Calculated properties

With DFT-LDA, we obtain for Ba$_{2}$NbTiO$_{6}$ (space group #123) (under +2.25% shear between [100] and [001]) a density of states within about 0.2 eV of the Fermi level of 0.206 states/eV per atom, an energy relative to the unstrained cell of 2.250 meV/atom and a shear stress of 2.511 GPa.

Calculations on MoReTe4 (space group P-6m2) with DFT-LDA yield a density of states within about 0.2 eV of the Fermi level of 0.647 states/eV per atom and a largest spin moment on one atom of 0.004 μB.

With r2SCAN+rVV10, we obtain for InAl$_{5}$ (space group #12) (+4.5% [001] uniaxial strain) a density of states within about 0.2 eV of the Fermi level of 0.388 states/eV per atom.

With DFT (r2SCAN), we obtain for Ag$_{2}$CuIn (space group #156) (under +6.75% shear between [11-20] and [0001]) a density of states within about 0.2 eV of the Fermi level of 0.264 states/eV per atom, a mean Fermi velocity of 10.57 10⁵ m/s, an energy relative to the unstrained cell of 7.167 meV/atom and a shear stress of 1.697 GPa.

With DFT-LDA, we obtain for CrMnSeTe (space group #156) (in the CrFeSeTe lattice) a density of states within about 0.2 eV of the Fermi level of 0.967 states/eV per atom, a mean Fermi velocity of 2.478 10⁵ m/s, a spin polarisation near the Fermi level of -16.56 % and a largest spin moment on one atom of 3.072 μB.

Calculations on fluorite-type NiSi$_{2}$ with DFT (PBE) yield a density of states within about 0.2 eV of the Fermi level of 0.304 states/eV per atom and a mean Fermi velocity of 6.867 10⁵ m/s.

Calculations on Pt$_{3}$Ni$_{3}$P$_{2}$ (space group #115) with DFT (PBEsol) yield a density of states within about 0.2 eV of the Fermi level of 0.871 states/eV per atom.

With DFT-LDA, we obtain for Li$_{2}$CrSe$_{2}$ (space group #115) a density of states within about 0.2 eV of the Fermi level of 0.423 states/eV per atom, a spin polarisation near the Fermi level of 99.60 % and a largest spin moment on one atom of 3.393 μB.

With DFT (PBEsol), we obtain for a freestanding sheet of Pt$_{2}$STe a density of states within about 0.2 eV of the Fermi level of 0.556 states/eV per atom.

With DFT (PBE), we obtain for InAuSe (space group #123) (remark: doubtful) a density of states within about 0.2 eV of the Fermi level of 0.507 states/eV per atom and a mean Fermi velocity of 6.368 10⁵ m/s.

Calculations on HfTiMo$_{2}$ (space group #10) with BLYP yield a density of states within about 0.2 eV of the Fermi level of 1.126 states/eV per atom.

Calculations on ε-TaN (space group #189) ((0001)-plane biaxial strain: -1%) with DFT-LDA yield a density of states within about 0.2 eV of the Fermi level of 0.092 states/eV per atom, an energy relative to the unstrained cell of 5.128 meV/atom and a mean in-plane stress, positive in tension of -7.511 GPa.

Calculations on WGeSi (space group #63) ((010)-plane biaxial strain: +2%) with WC (remark: doubtful) yield a density of states within about 0.2 eV of the Fermi level of 0.151 states/eV per atom.

With DFT (PBEsol), we obtain for HfIn$_{3}$N$_{4}$ (space group #221) (in the HfTi$_{3}$N$_{4}$ lattice) a density of states within about 0.2 eV of the Fermi level of 0.214 states/eV per atom.

Calculations on a freestanding sheet of CdSnS$_{3}$ with DFT-LDA yield a density of states within about 0.2 eV of the Fermi level of 0.322 states/eV per atom.

Calculations on Heusler Ni$_{2}$MnSn with DFT (PBE) yield a density of states within about 0.2 eV of the Fermi level of 0.648 states/eV per atom, a mean Fermi velocity of 4.501 10⁵ m/s, a spin polarisation near the Fermi level of -26.22 % and a largest spin moment on one atom of 3.583 μB.

Calculations on Si5C (space group I-4m2) with optB88-vdW yield a density of states within about 0.2 eV of the Fermi level of 0.025 states/eV per atom.

Calculations on Zr$_{2}$SeTe$_{3}$ (space group #156) with optB88-vdW (remark: doubtful) yield a density of states within about 0.2 eV of the Fermi level of 0.232 states/eV per atom.

With DFT (PBEsol), we obtain for Bi2Se (space group I41/amd) (+0.5% uniaxial strain along [001]) (remark: doubtful) a density of states within about 0.2 eV of the Fermi level of 0.427 states/eV per atom.

With GFN1-xTB (tight binding), we obtain for SiC (space group Cm) (+1.6% uniaxial strain along [010]) a density of states within about 0.2 eV of the Fermi level of 0.343 states/eV per atom, an energy relative to the unstrained cell of 1.178 meV/atom and a uniaxial stress, positive in tension of 1.945 GPa.

With LAK, we obtain for Fe$_{3}$PtNi$_{2}$ (space group #123) (in the Fe$_{3}$PtPd$_{2}$ lattice) a density of states within about 0.2 eV of the Fermi level of 0.766 states/eV per atom, a spin polarisation near the Fermi level of -64.86 % and a largest spin moment on one atom of 3.351 μB.

With DFT (r2SCAN), we obtain for Nb$_{2}$VN$_{3}$ (space group #164) (3 GPa) a density of states within about 0.2 eV of the Fermi level of 0.577 states/eV per atom.

Calculations on SeMoO$_{6}$ (space group #123) (in the WMoO$_{6}$ lattice) with DFT (PBE) yield a density of states within about 0.2 eV of the Fermi level of 0.585 states/eV per atom.

Calculations on Hg$_{2}$Sn$_{2}$STe$_{3}$ (space group #47) with DFT (PBEsol) yield a density of states within about 0.2 eV of the Fermi level of 0.376 states/eV per atom.

Calculations on TiMoTe$_{2}$Se$_{2}$ (space group #187) with DFT-LDA yield a density of states within about 0.2 eV of the Fermi level of 0.492 states/eV per atom.

With DFT (PBE), we obtain for NbTiN (space group #31) a density of states within about 0.2 eV of the Fermi level of 0.414 states/eV per atom.

Calculations on TiAu (space group #221) (in the TiPd lattice) with DFT (r2SCAN) yield a density of states within about 0.2 eV of the Fermi level of 0.695 states/eV per atom, a mean Fermi velocity of 3.757 10⁵ m/s, a spin polarisation near the Fermi level of 12.76 % and a largest spin moment on one atom of 0.678 μB. In experiments on TiAu (Pmma), the ordered moment is 0.15 μB (for Ti, at 2 K, by neutron diffraction, on a polycrystal).

Calculations on YGaSn (space group #189) with AM05 yield a density of states within about 0.2 eV of the Fermi level of 0.391 states/eV per atom.

Calculations on TaWRu$_{3}$Co$_{3}$ (space group #99) ((001)-plane biaxial strain: +0.75%) with DFT (PBEsol) yield a density of states within about 0.2 eV of the Fermi level of 0.903 states/eV per atom, an energy relative to the unstrained cell of 1.713 meV/atom and a mean in-plane stress, positive in tension of 2.922 GPa.

Calculations on W$_{2}$Ta (space group #139) with DFT (PBE) yield a density of states within about 0.2 eV of the Fermi level of 0.380 states/eV per atom and a mean Fermi velocity of 8.194 10⁵ m/s.

Calculations on a freestanding sheet of MoZrS$_{4}$ with DFT (PBEsol) yield a density of states within about 0.2 eV of the Fermi level of 0.573 states/eV per atom.

With DFT (PBE), we obtain for HfNb4C2N3 (space group R3m) (+1.6% biaxial strain in the (0001) plane) a density of states within about 0.2 eV of the Fermi level of 0.371 states/eV per atom.